## half-Heusler TiCoAs in F-43m, cubic, +1.5% shear deformation between [001] and [110]
DFT (r2SCAN) results
strain-induced change in total energy: 1.043 meV atom⁻¹
stress in shear: 1.545 GPa

## TiNbCuAl5 in P4/mmm, +2% biaxial strain in the (001) plane
DFT (r2SCAN) results
relative change in the (001) interplanar spacing: -1.196 %

## LiNbO2 in P63/mmc, -1.2% uniaxial strain along [0001]
DFT-LDA results
CBM effective mass: 1.63 m0

## monoclinic TiSnS₂Se₂ in C2/m, monoclinic, uniaxially strained by +3% along [010], zero transverse strain
vdW-DF results
electronic DOS in a window of about ±0.2 eV centered on the Fermi energy: 0.305 states/eV per atom
strain-induced change in total energy: 6.222 meV atom⁻¹
axial stress under uniaxial loading (tensile positive): 2.502 GPa

## monoclinic Hf₂Sn₂S₇Se in Cm, monoclinic, (001) plane strained biaxially by +1%
HSE06@PBE results
calculated bandgap energy: 1.0 eV

## Cs2LiLaF6 in Fm-3m
DFT (r2SCAN) results
remark: doubtful
hole conductivity effective mass (directional harmonic mean): 3.300 m0

## monoclinic MgCu₃O₄ in Cm, monoclinic
SevenNet-0 (machine-learned potential) results
lowest zone-centre optic mode frequency (negative when imaginary): 57.64 cm-1

## cubic Li₂Ca in Fd-3m, cubic
DFT (PBEsol) results
mean atomic volume: 27 Å³/atom
expt.: volume = 28.94 Å³/atom (diffraction)